First-principles data

According to MACE-MPA-0+D3(BJ) (machine-learned potential), InSb₃SeTe₅ (Cm) has an atomic volume of 30.9 A^3/atom.

According to PBE, Er12Mn5Pb (Immm) has an atomic volume of 24.5 A^3/atom.

At the MEAM (force field) level, CsCl-type AlPd (+0.8% uniaxial strain along [110]) shows an atomic volume of 13.3 A^3/atom.

According to PBEsol, Mg₂SiO₄ (Pbam) has an atomic volume of 8.8 A^3/atom. When Mg2SiO4 (Pnma) is measured, the volume is 10.34 Å³/atom (diffraction).

According to WC, LiTaO₃ (Cmcm) has an atomic volume of 14.0 A^3/atom. In experiments on LiTaO3 (R3c), the volume is 10.56 Å³/atom (diffraction).

According to SevenNet-0 (machine-learned potential), Ru₂IrCuAl₂ (P4/mmm) has an atomic volume of 13.7 A^3/atom.

At the r2SCAN level, CaMn2Sb2 (P-3m1) shows an atomic volume of 26.4 A^3/atom.

At the EAM (force field) level, L12 Fe₃Ni (-2.4% biaxial strain in the (111) plane) shows an atomic volume of 10.2 A^3/atom.

At the PBE+D3(BJ) level, ScVTe₄ (P-6m2) shows an atomic volume of 26.1 A^3/atom.

At the PET-OMAD-S (machine-learned potential) level, Y3In2Al2GaN8 (Cm) (+2.4% uniaxial strain along [100]) shows an atomic volume of 12.1 A^3/atom.

According to LDA, Zn₆PAs₃ (R-3m) has an atomic volume of 18.9 A^3/atom.

According to vdW-DF-C09, Cs2ScAgCl6 (I4/mmm) has an atomic volume of 26.8 A^3/atom.

At the PET-MAD-S 1.6 (machine-learned potential) level, HfWCSi (R3m) shows an atomic volume of 14.0 A^3/atom.

According to GFN1-xTB (tight binding), AlB₅N₆ (Amm2) (remark: doubtful: it relaxed to a cell whose proportions differ from the given one's by over 8%) has an atomic volume of 10.9 A^3/atom.

At the PBEsol level, Ag₄Cl₃Br (P4/mmm) shows an atomic volume of 19.2 A^3/atom.

According to PET-OMat-S+D3(BJ) (machine-learned potential), Cd4S3Se (P3m1) has an atomic volume of 26.1 A^3/atom.